Calculated properties

| Crystal | Symmetry | System | Method | Calculated smallest valence-to-conduction band gap at the same k-point [eV] | expt. |
|---|---|---|---|---|---|
| Al₂CdO₄ | No. 63 | - | r²SCAN | 3.618 | - |
| wurtzite InN | - | biaxial ε_∥ = -1.2%, (0001) plane | HSE03 | 0.394 | unstrained InN (P63mc): band gap = 0.7 eV (approximate) |
| YLuTa2O8 | C2 | -2.4% biaxial strain in the (001) plane | HSE06@PBE | 6.008 | - |
| SnGeHfZrO₆ | No. 160 | - | GGA-PBEsol | 3.104 | - |
| tausonite (TiSrO₃) | - | - | PBEsol0 | 4.362 | smallest direct gap = 3.85 eV (spectroscopic ellipsometry at room temperature) |
| HfCdMgGeO₆ | No. 146 | - | TASK | 4.710 | - |
| In2SeS | P-6m2 | - | PBE0@PBE | 1.773 | - |
| PtZrS₄ | No. 10 | -3% uniaxial strain parallel to [010] | GW (G0W0@PBE) | 1.233 | - |